First-principles data

hexagonal Ga3FeLa3Ge2 (space group P-62m, No. 189) by DFT-r2SCAN -> volume 22.4 Å³/atom
rhombohedral RbAtF2 (space group R-3m, No. 166) by DFT-r2SCAN -> volume 29.8 Å³/atom
PbInSnBr5 (space group C2/c) by r2SCAN+rVV10 -> volume 36.9 Å³/atom
monoclinic Ga2Co4Ca3 (space group C2/m, No. 12) by DFT-r2SCAN -> volume 18.9 Å³/atom
orthorhombic Ga2Ca3 (space group Immm, No. 71) by DFT-r2SCAN -> volume 27.1 Å³/atom
triclinic C20H10Cl2N2O2 (space group P-1, No. 2) by r2SCAN+rVV10 -> volume 9.9 Å³/atom [observed: volume 10.15 Å³/atom (93 K, diffraction)]
monoclinic Li3FrI4 (space group Pm, No. 6) by r2SCAN+rVV10 -> volume 36.4 Å³/atom
monoclinic Yb2Te4O11 (space group C2/c, No. 15) by DFT-r2SCAN -> volume 14.2 Å³/atom
MgHf3In4 (space group Pmna) by DFT-r2SCAN -> volume 21.5 Å³/atom
monoclinic Tl3LiSe2 (space group C2/m, No. 12) by r2SCAN+rVV10 -> volume 29.0 Å³/atom
orthorhombic GaPd5 (space group Cmmm, No. 65) by DFT-r2SCAN -> volume 14.7 Å³/atom
hexagonal Ga2FeTa3Hf3 (space group P-62m, No. 189) by DFT-r2SCAN -> volume 17.7 Å³/atom
Sc8CO3N4 (space group R-3m) by DFT-r2SCAN -> volume 11.4 Å³/atom
K2SCl6 (space group Fm-3m) by r2SCAN+rVV10 -> volume 24.7 Å³/atom
Sn5Sb4Se (space group I4/mmm) by r2SCAN+rVV10 -> volume 28.0 Å³/atom
tetragonal SnInRh2Sr (space group P4/nmm, No. 129) by DFT-r2SCAN -> volume 22.2 Å³/atom
triclinic NiCo2Mn3P6O24 (space group P1, No. 1) by r2SCAN+U -> volume 11.5 Å³/atom
monoclinic GeNb2Se4 (space group P21/c, No. 14) by r2SCAN+rVV10 -> volume 22.1 Å³/atom
tetragonal In3ZnCa4 (space group P4/mmm, No. 123) by DFT-r2SCAN -> volume 27.3 Å³/atom
hexagonal Pd3Sc5 (space group P63/mcm, No. 193) by DFT-r2SCAN -> volume 19.6 Å³/atom
tetragonal Au4MnMg3 (space group P4/mmm, No. 123) by DFT-r2SCAN -> volume 17.2 Å³/atom
tetragonal PtTi2Si2 (space group P4/mbm, No. 127) by DFT-r2SCAN -> volume 14.7 Å³/atom
monoclinic Rh2Ca3Ba2 (space group C2/m, No. 12) by DFT-r2SCAN -> volume 32.7 Å³/atom
monoclinic ScBa3P3 (space group P21/c, No. 14) by r2SCAN+rVV10 -> volume 32.7 Å³/atom
monoclinic CrMgCaO4F (space group C2/c, No. 15) by r2SCAN+U -> volume 12.2 Å³/atom
tetragonal NbTiO4 (space group I41md, No. 109) by r2SCAN+U -> volume 11.4 Å³/atom
trigonal TlCrS2O8 (space group P-3, No. 147) by r2SCAN+U -> volume 13.9 Å³/atom
Mn4GeSe8 (space group F-43m) by DFT-r2SCAN -> volume 22.4 Å³/atom
Sr6RhSb2 (space group P-62m) by r2SCAN+rVV10 -> volume 34.6 Å³/atom
orthorhombic GaCoMg (space group Imma, No. 74) by DFT-r2SCAN -> volume 14.6 Å³/atom
Sc6Sb3As2Se (space group C2/m) by DFT-r2SCAN -> volume 22.9 Å³/atom
monoclinic RhLi2Na2O4 (space group C2/m, No. 12) by DFT-r2SCAN -> volume 11.0 Å³/atom